Computed values

In2Si2S5O (space group Cm), on the lattice of Al2Si2S5O; r2SCAN+D3(BJ)-ATM; calculated smallest direct gap 1.747 eV
PbTl2HgBr4 (space group C2/m); HSE06 hybrid DFT; calculated smallest direct gap 2.930 eV; hole mass (harmonic mean over directions) 0.495 m_e
ordered PbMgS0.5Se1.5 (space group P4mm), at 6 GPa; mTASK; calculated smallest direct gap 1.914 eV
K2SrCd2Te4 (space group C2/m); r2SCANh; calculated smallest direct gap 2.275 eV
PdCs2Te2 (space group Immm); HSE06 hybrid DFT; calculated smallest direct gap 2.175 eV
rhombohedral NbLiO3 (space group R3c), +2.25% shear strain between [0001] and [11-20]; DD-r2SCANH; calculated smallest direct gap 5.600 eV; vs measured: unstrained NbLiO3 (R3c): smallest direct gap 4.12 eV (optical absorption)
KAg2BiCl6 (space group R-3); M06-HF; calculated smallest direct gap 9.901 eV
GaSbO4 (space group C2/m), +1.5% shear strain between [010] and [001]; evGW@r2SCAN; calculated smallest direct gap 4.575 eV
LuGaB2O6 (space group R-3), +1.5% biaxial strain in the (0001) plane; GGA-PBEsol; calculated smallest direct gap 4.845 eV
MgHg3SSe3 (space group P3m1); HSE06 hybrid DFT; calculated smallest direct gap 0.610 eV
zircon-type VBiO4; HSE06 hybrid DFT; calculated smallest direct gap 3.862 eV
ordered MoSSe0.5Te0.5, free-standing 2D crystal, +1.6% biaxial strain in its plane; HSE06 hybrid DFT; calculated smallest direct gap 1.747 eV; energy relative to the unstrained cell 7.094 meV/atom; mean in-plane stress, positive in tension 2.337 N/m